Computed values

## Ga4Ge2TeSe [I-4, tetragonal]
GGA-PBEsol results
bulk modulus: 54 GPa

## Mg3Zn2S5 [R3m], on the lattice of Cd3Zn2S5
r²SCAN results
ε(0): 8

## MgCdZn3S5 [R3m, rhombohedral], uniaxial [1-100] strain of -1%
r2SCANh results
computed E_g^dir: 2.880 eV

## orthorhombic silver aluminate, ε_biax = -3.6% in the (001) plane, all other strains zero
r²SCAN results
softest optical mode frequency at q = 0 (negative if unstable): 54.00 1/cm
mean clamped-ion dielectric constant: 3.933
n_∞ (orientational average): 1.983

## ZrS2 [R-3m], +2% biaxial strain in the (0001) plane
r2SCAN+D3(BJ) results
E_strained − E_unstrained: 8.931 meV/atom
mean in-plane stress σ_∥ (positive = tensile): 3.088 GPa

## SnSiGe2 [P-4m2, tetragonal], biaxial ε_∥ = -2.25%, (001) plane
r²SCAN results
volume: 24 Å³ per atom

## Ti2Sn3C5 [R3m, rhombohedral]
PET-OMAD-S (machine-learned potential) results
formation energy: 0.4 eV per atom

## hafnia (HfO2) [Pa-3, cubic], in the unit cell of RuO2
HSE results
remark: without LO-TO splitting
highest phonon wavenumber at q = 0 (without LO–TO splitting): 916 1/cm
expt.: unstrained HfO2 (P21/c): highest zone-centre phonon = 773 cm⁻¹ (Raman scattering)

## Mg3Zn2O5 [I4/mmm, tetragonal], [001], [100] shear strain component = +5.4%
r²SCAN results
computed E_g: 2.8 eV

## SrGa2Se2Te2 [Cccm], on the lattice of BaGa2Se2Te2
HSE results
computed E_g: 1.9 eV

## ScAgSSe [Cm, monoclinic], biaxial ε_∥ = -2%, (010) plane
GGA-PBEsol results
volume: 19 Å³ per atom

## Mg4S2SeTe [I-42m]
r2SCAN+rVV10 results
volume: 26 Å³ per atom